Ca2CdP2 (Cmc21): calculated and measured properties

Volume. Calculations give 23.42 Å³/atom with r²SCAN+rVV10, 23.99 Å³/atom with DFT (PBE), 23.18 Å³/atom with optB86b-vdW, 23.86 Å³/atom with HSE06 hybrid DFT, 23.75 Å³/atom with r2SCAN meta-GGA and 22.33 Å³/atom with HSE06+D3. Experiment gives 23.95 Å³/atom (296 K, diffraction).

Band gap. Calculations give 1.88 eV with HSE06+D3, 1.30 eV with DFT (PBE), 2.22 eV with DD-r²SCANH with spin-orbit coupling, 2.21 eV with TASK, 1.63 eV with r2SCAN meta-GGA, 2.31 eV with GW (G0W0@r²SCAN), 1.27 eV with optB86b-vdW, 2.01 eV with HSE06 hybrid DFT, 2.15 eV with an optimally tuned hybrid with spin-orbit coupling and 1.57 eV with r²SCAN+rVV10. Measurements give 1.98 eV (optical gap, at an unstated temperature, by optical measurements).